palladium (Pd) / GGA-PBEsol / cell parameter a: 3.873 Å / ρ_calc: 12.17 g/cc / average nearest-neighbour interatomic distance: 2.739 Å; vs observed: a = 3.89 Å (fcc, 298 K), density = 12.02 g/cm³ (cubic, 293 K)
rhombohedral barium titanium oxide, (11-20) plane strained biaxially by -0.8% / r²SCAN / cell parameter a: 5.651 Å / unit-cell parameter c: 6.938 Å / ρ_calc: 6.020 g/cc / average nearest-neighbour interatomic distance: 2.053 Å / smallest first-neighbour distance of titanium: 1.874 Å / maximum distance from Ti to its first-shell neighbors: 2.149 Å; vs observed: unstrained BaTiO3 (R3m): a = 5.656, c = 6.953 Å (diffraction); unstrained BaTiO3 (phase not stated): density = 5.9873 g/cm³ (powder, X-ray density, calcined at 900 C, X-ray diffraction)
KIrSe2 in R3m / r²SCAN / cell parameter a: 3.866 Å / unit-cell parameter c: 21.45 Å / ρ_calc: 6.984 g/cc / average nearest-neighbour interatomic distance: 2.708 Å
CsH2N in Cm / r²SCAN / cell parameter a: 7.319 Å / cell parameter along the b axis: 5.011 Å / unit-cell parameter c: 4.241 Å / ρ_calc: 3.297 g/cc / average nearest-neighbour interatomic distance: 1.514 Å / β (conventional cell): 105.4 degrees; vs observed: CsH2N (tetragonal, P4/nmm): density = 3.7 g/cm³ (298 K)
Al3B3As4Sb2 in P3m1, (0001) plane strained biaxially by +1.5% / r²SCAN / cell parameter a: 3.868 Å / unit-cell parameter c: 18.98 Å / ρ_calc: 4.434 g/cc / average nearest-neighbour interatomic distance: 2.299 Å / smallest first-neighbour distance of antimony: 2.270 Å / maximum distance from Sb to its first-shell neighbors: 2.535 Å
AgSbS in C2/m / r²SCAN / cell parameter a: 7.809 Å / cell parameter along the b axis: 4.403 Å / unit-cell parameter c: 8.635 Å / ρ_calc: 5.858 g/cc / average nearest-neighbour interatomic distance: 2.492 Å / β (conventional cell): 91.95 degrees
MnRhPtAl in F-43m / r²SCAN / cell parameter a: 6.084 Å / ρ_calc: 11.20 g/cc / average nearest-neighbour interatomic distance: 2.635 Å
ordered Ta0.5Nb0.5Pd in P4/mmm / r²SCAN / cell parameter a: 3.958 Å / unit-cell parameter c: 4.104 Å / ρ_calc: 12.57 g/cc / average nearest-neighbour interatomic distance: 2.799 Å
CuGa2AsS2 in I-4m2 / r²SCAN / cell parameter a: 3.842 Å / unit-cell parameter c: 16.24 Å / ρ_calc: 4.740 g/cc / average nearest-neighbour interatomic distance: 2.333 Å / mean interatomic distance between sulfur and its 4 nearest neighbouring atoms: 2.322 Å
NaSrZnAs in Imm2 / r²SCAN / cell parameter a: 5.220 Å / cell parameter along the b axis: 5.220 Å / unit-cell parameter c: 7.379 Å / ρ_calc: 4.144 g/cc / average nearest-neighbour interatomic distance: 3.196 Å / mean interatomic distance between arsenic and its 8 nearest neighbouring atoms: 3.196 Å
ordered In0.25Al0.75P0.5As0.5 in Cm / r²SCAN / cell parameter a: 13.30 Å / cell parameter along the b axis: 4.016 Å / unit-cell parameter c: 6.963 Å / ρ_calc: 3.694 g/cc / average nearest-neighbour interatomic distance: 2.411 Å / β (conventional cell): 100.0 degrees
B2 ScRu in Pm-3m / r²SCAN / cell parameter a: 3.199 Å / ρ_calc: 7.405 g/cc / average nearest-neighbour interatomic distance: 2.771 Å / mean interatomic distance between ruthenium and its 8 nearest neighbouring atoms: 2.771 Å; vs observed: a = 3.203 Å (CsCl type), density = 7.4 g/cm³ (B2)